compound	symmetry	case	functional	remark	result	lab value
As1 Cl1 Ga1 Li1	I212121, No. 24	under an applied pressure of 1.5 GPa	PBE	-	lattice constant a 5.862 Å; lattice constant b 5.953 Å; lattice constant c 10.27 Å; density 3.466 g/cm³; mean distance to the nearest neighbour 2.383 Å; shortest distance from As to its first shell of neighbours 2.366 Å	-
ordered Sc0.25Al0.75N	P3m1, No. 156	-	PBEsol	-	lattice constant a 3.199 Å; lattice constant c 10.25 Å; density 3.325 g/cm³; mean distance to the nearest neighbour 1.916 Å	-
Au1 Ca2 Ga1 O4	P4/mmm, No. 123	-	MACE-MPA-0 (machine-learned potential)	-	lowest optical phonon at the zone centre (negative if imaginary) -141.4 cm⁻¹	-
Pt2IrNiSi4	Pm	-	MACE-MPA-0 (machine-learned potential)	-	lowest optical phonon at the zone centre (negative if imaginary) 60.03 cm⁻¹	-
C5 Si3 Ti2	R3m, No. 160	in the Zr2Si3C5 lattice	PBE	-	mean distance to the nearest neighbour 1.994 Å; mean distance from the Ti site to its 4 nearest neighbours 2.090 Å	-
Ga2 In1 N3	R3, No. 146	+1.2% (0001) biaxial strain	PBE	-	strain normal to the (0001) plane -0.655 %	-
Mo1 Ni2 Sn1	Fm-3m, No. 225	+0.5% (001) biaxial strain	PBEsol	-	net magnetic moment 0.3 μB per atom	-
Ge3 Ni1 Pt3 Si1	Pm, No. 6	-	PBEsol	-	volume 15 Å³ per atom	-
ordered Zr0.5Ti0.5O2	P2/c, No. 13	ε_biax = +2% in the (010) plane, all other strains zero	BLYP	-	mean electron effective mass 0.74 electron masses	-
Hf3TiO8	P-4m2	on the lattice of Hf3ZrO8	PBEsol	without LO-TO splitting	highest zone-center phonon frequency 676 cm⁻¹	-
Mg6 O5 S1	P2/m, No. 10	-0.75% [010] uniaxial strain	HSE06@PBE	-	theoretical smallest direct gap 3.132 eV	-
Hg2SSe	P3m1	-3.6% biaxial strain in the (0001) plane	LAK	-	volume 28 Å³ per atom	-
NaMgAs	P4/nmm	-1.5% uniaxial strain along [100], other dimensions held	LDA	-	energy relative to the unstrained cell 1.364 meV/atom; uniaxial stress, positive in tension -1.342 GPa	-
Hf2 Nb1 O8 Zr1	C222, No. 21	-	r2SCAN	-	formation energy -3.5 eV per atom	-
Ba2ZrTiO6	Amm2	-	PBE	-	theoretical band gap 2.2 eV	Ba2ZrTiO6 (alloy, Pm-3m): band gap = 3.3 eV (diffuse reflectance)
Pb1 S4 Sc2	Pnma, No. 62	-	HSE06	-	theoretical smallest direct gap 2.713 eV	-